First-principles data

According to HSE06, ordered Ge1.5Si1.5N4 (space group P-6) has a computed smallest direct gap of 4.677 eV.
At the PET-OMAD-S (machine-learned potential) level, Cu2HgCl4 (space group I-42m) shows a volume of 23.3 Å³ per atom.
At the GGA-PBE level, ScNbO4 (space group P-4m2) shows a computed smallest direct gap of 2.092 eV. In experiments on ScNbO4 (monoclinic wolframite-type, P2/c), the band gap is 4.8 eV (powder, UV-vis diffuse reflectance).
At the SCAN level, rammelsbergite (NiAs2) (space group Pnnm) shows a density of states within about 0.2 eV of the Fermi level of 0.359 states/eV per atom.
At the PBE+D3(BJ) level, VOF3 (space group Pnc2) (remark: doubtful) shows an electron effective mass of 5.26 electron masses.
According to PET-OMat-S (machine-learned potential), Mn2AlB2 MAB phase (space group Cmmm) (+0.5% axial strain in the [100] direction) has a volume of 9.1 Å³ per atom. In the lab, unstrained Mn2AlB2 (Cmmm) shows a volume of 9.35 Å³/atom (diffraction).
At the PET-MAD-S 1.6 (machine-learned potential) level, WMo3 (space group P2/m) (+1.5% biaxial strain in the (001) plane) shows an energy relative to the unstrained cell of 7.965 meV/atom and a mean in-plane stress, positive in tension of 5.272 GPa.
According to GGA-PBEsol, Ti2MoN3 (space group P-3m1) (P = 10 GPa) has a change in volume of -2.870 %.
According to r2SCAN+rVV10, rock-salt BN (remark: doubtful: it includes the strain energy of another functional's geometry) has a formation energy of 0.43 eV per atom. In the lab, BN (phase not stated) shows a formation enthalpy of -254.4 kJ/mol, or -1.318 eV/atom (298 K).
At the SevenNet-l3i5 (machine-learned potential) level, ordered PdGe0.5Si0.5 (space group P2_1/m) (under biaxial strain of +2.25% in the (010) plane, other dimensions fixed) shows an energy relative to the unstrained cell of 13.00 meV/atom and a mean in-plane stress, positive in tension of 5.468 GPa.
According to LDA, BeZnSeTe (space group Pmm2) (+1.2% (100) biaxial strain) has a volume of 21.8 Å³ per atom.
According to LDA, Pb4S2SeTe (space group Pm) has an electron effective mass of 0.32 electron masses.
At the GGA-PBE level, D022 NbAl3 (space group I4/mmm) (at 3 GPa) shows a lattice constant a of 3.824 Å, a lattice constant c of 8.565 Å, a density of 4.609 g/cm³, a mean distance to the nearest neighbour of 2.704 Å, a shortest distance from Al to its first shell of neighbours of 2.704 Å and a longest distance from Al to its first shell of neighbours of 2.871 Å. In experiments on NbAl3 (I4/mmm) at ambient pressure, a = 3.845, c = 8.601 Å (diffraction). In experiments on NbAl3 (tetragonal, I4/mmm) at ambient pressure, the density is 4.46 g/cm³ (theoretical density).
At the GGA-PBEsol level, TiVO4 (space group Pmn2_1) (applied [001]–[100] shear of +4.5%) (remark: doubtful: the gap is so narrow that the bands may be crossed or inverted) shows a computed band gap of 0.05 eV.
According to vdW-DF-C09, Ga2NP (space group Amm2) (remark: doubtful: it relaxed to a cell whose proportions differ from the given one's by over 8%) has a density of states within about 0.4 eV of the Fermi level of 0.107 states/eV per atom.
At the PET-MAD-S 1.6 (machine-learned potential) level, LiLaBi2O7 (space group I-4m2) shows a volume of 15.0 Å³ per atom.
According to LDA, Zr2InC MAX phase (+1.5% (0001) biaxial strain) has a computed band gap of 0.00 eV.
According to GGA-PBEsol, Ge3Si (space group P-6m2) (+2% uniaxial strain along [0001], other dimensions held) has a lowest optical phonon at the zone centre (negative if imaginary) of 50.97 cm⁻¹.
At the GGA-PBE level, GaBP2 (space group I212121) shows a formation energy of -0.25 eV per atom.
At the CHGNet 0.3.0 (machine-learned potential) level, TiN (space group P63/mmc) (+2% uniaxial strain along [11-20]) shows an energy relative to the unstrained cell of 2.421 meV/atom and a uniaxial stress, positive in tension of 4.088 GPa.
At the MACE-MPA-0 (machine-learned potential) level, SrPbO3 (space group Pm-3m) shows a volume of 15.8 Å³ per atom. As measured, SrPbO3 (Pnma) has a volume of 14.54 Å³/atom (diffraction).
According to MACE-MPA-0+D3(BJ) (machine-learned potential), LuGaO3 (space group P3m1) (-1.2% (0001) biaxial strain) has a volume of 12.1 Å³ per atom.
According to GW (G0W0 from PBE), GaP has a computed smallest direct gap of 2.411 eV. Measurements on GaP (F-43m) find a smallest direct gap of 2.78 eV (298 K, at zone centre).
According to GGA-PBE, reidite-type HfSiO4 has a density of 7.525 g/cm³, a mean distance to the nearest neighbour of 1.746 Å, a lattice constant a of 4.757 Å, a lattice constant c of 10.56 Å and a mean distance from the Si site to its 4 nearest neighbours of 1.666 Å. Experimentally, it has a density of 7.76 g/cm³ (scheelite type) and a = 4.719, c = 10.433 Å (scheelite type).
According to GGA-PBE, TaNbO5 (space group I4mm) has a formation energy of -2.63 eV per atom.
At the GGA-PBEsol level, B2 MgAu (space group Pm-3m) shows a lattice constant a of 3.256 Å, a density of 10.64 g/cm³ and a mean distance to the nearest neighbour of 2.820 Å. When MgAu (Pm-3m) is measured, a = 3.266 Å (CsCl type (B2)).
At the LDA level, AlSn (space group P-6m2) (under uniaxial strain of -4.5% in the [0001] direction, other dimensions fixed) (remark: without LO-TO splitting) shows a highest zone-center phonon of 254 cm⁻¹.
According to PET-OMAD-S (machine-learned potential), Zn6S5Te (space group Cm) (+2% axial strain in the [100] direction) has a volume of 20.7 Å³ per atom.
According to LDA, magnetite (Fe3O4) (space group Fd-3m) (+1% axial strain in the [001] direction) has a magnetic moment of 0.57 μB per atom. As measured, unstrained Fe3O4 (Fd-3m) has a saturation moment per atom of 0.6 μB (0 K).
At the LDA level, CuGaS2 (space group R-3m) (-1.5% (0001) biaxial strain) shows a volume of 14.8 Å³ per atom. Experiment gives unstrained CuGaS2 (I-42d) a volume of 18.75 Å³/atom (diffraction).
According to GGA-PBE, cubic BaSnO3 (-1.5% (111) biaxial strain) has an electron effective mass of 0.15 electron masses. Measurements on BaSnO3 (cubic perovskite, Pm-3m) find an electron mass of 0.19 m_e (film, 1.6e+19 carriers per cm³, n-type doped).
At the LDA level, MnFe (space group Pm-3m) shows a magnetic moment of 1.46 μB per atom.